compound & symmetry & case & functional & remark & result & observed \\
\hline
chromyl fluoride & #42 & - & r²SCAN+rVV10 & - & magnetic moment 0.00 μB per atom & - \\
Mn$_{2}$Ir$_{3}$ & #139 & - & r2SCAN meta-GGA & - & magnetic moment 0.00 μB per atom & - \\
Cs$_{3}$Hf$_{2}$F$_{11}$ & #139 & - & HSE06 hybrid DFT & - & computed least direct gap 9.10 eV & - \\
CdSnSeBr$_{2}$ & #62 & - & r²SCAN+rVV10 & - & density 5.35 g/cm³; energy above competing phases 41 meV/atom; cohesive energy 2.87 eV/atom & - \\
CuGaI4 & I-4 & - & GGA-PBE & - & computed band gap 1.71 eV & - \\
Cu2SiSe3 & Cc & - & HSE06 hybrid DFT & - & computed least direct gap 1.51 eV; density 5.15 g/cm³; energy above competing phases -20 meV/atom & density 5.237 g/cm³ (β, monoclinic, X-ray density) \\
beryllium hydroxide & #19 & - & r2SCAN meta-GGA & - & volume 7.4 Å³ per atom & volume 7.38 Å³/atom (diffraction) \\
Ba$_{2}$Cd$_{2}$Sb$_{3}$ & #12 & - & HSEsol & - & computed band gap 0.48 eV & - \\
PrNbO4 & C2/c & - & GGA-PBEsol & - & density 6.16 g/cm³ & - \\
NiO2 & Pnnm & - & HSE06 hybrid DFT & - & band gap by HSE06 0.58 eV & - \\
TeO2 & P3121 & - & r²SCANh & - & computed band gap 3.64 eV & TeO2 (P41212): band gap 3.58 eV (powder, 295 K, diffuse reflectance) \\
Na$_{2}$Fe$_{3}$As$_{4}$ & #72 & - & r2SCAN meta-GGA & the magnetic order is undecided & magnetic moment 0.38 μB per atom & - \\
LiEuCdGe & #216 & - & r2SCAN meta-GGA & - & magnetic moment 0.00 μB per atom & - \\
LiCo2O4 & Fd-3m & - & r2SCAN meta-GGA & - & volume 8.9 Å³ per atom & - \\
Cu3Au2O6 & C2 & - & r2SCAN meta-GGA & - & computed band gap 0.12 eV & - \\
ScCo$_{3}$Be$_{2}$ & #191 & - & GGA-PBE & - & magnetic moment 0.38 μB per atom & - \\
Hg$_{3}$AsF$_{6}$ & #162 & - & r²SCAN+rVV10 & - & magnetic moment 0.00 μB per atom & - \\
Mg$_{2}$TcH$_{7}$ & #139 & - & r2SCAN meta-GGA & - & volume 7.5 Å³ per atom & - \\
CuHg2GaTe4 & I-42m & - & r²SCAN+rVV10 & - & computed band gap 0.08 eV & - \\
Cu$_{3}$Ru$_{4}$O$_{12}$ & #204 & spin-paired calculation & r2SCAN meta-GGA & - & density 6.70 g/cm³; cohesive energy 4.73 eV/atom; states at Fermi level 0.673 per eV per atom & - \\
CsScCl$_{3}$ & #194 & - & r²SCAN+U & - & formation energy -2.28 eV per atom & - \\
MnO4PTl & No. 33 & - & r²SCAN+U & - & largest atomic moment 4.11 μB; magnetisation 0.00 T; lead of parallel spins over the best other order -6 meV per magnetic atom & - \\
SrFe$_{2}$(SeO$_{3}$)$_{4}$ & #10 & - & r²SCAN+U & - & magnetic moment 0.00 μB per atom & - \\
Na$_{2}$Si(BO$_{3}$)$_{2}$ & #148 & - & r²SCAN+rVV10 & - & formation energy -2.59 eV per atom & - \\
Ba$_{5}$HgSb$_{3}$ & #193 & - & r2SCAN meta-GGA & - & volume 39.8 Å³ per atom & - \\
Re$_{4}$CoAl$_{3}$ & #123 & - & r2SCAN meta-GGA & - & largest atomic moment 0.61 μB; magnetisation 0.03 T; size of the spin polarisation at Fermi level 6 %; lead of parallel spins over the best other order 0.0 meV per magnetic atom & - \\
magnesium thiogallate & #82 & - & vdW-DF3-opt2 & - & formation energy -0.95 eV per atom & - \\
sodium pyrosilicate & #1 & - & HSE06 hybrid DFT & - & computed least direct gap 5.16 eV & - \\
LaFe$_{2}$Al$_{2}$B & #123 & - & GGA-PBE & - & formation energy -0.39 eV per atom & - \\
ZnMn$_{2}$FeO$_{4}$ & #65 & - & r²SCAN+U & - & computed band gap 1.54 eV & - \\
K$_{4}$W$_{2}$OCl$_{10}$ & #139 & - & r²SCAN+rVV10 & - & formation energy -1.83 eV per atom & - \\
Ca$_{5}$MnO$_{6}$ & #12 & - & r²SCAN+U & - & volume 13.3 Å³ per atom & - \\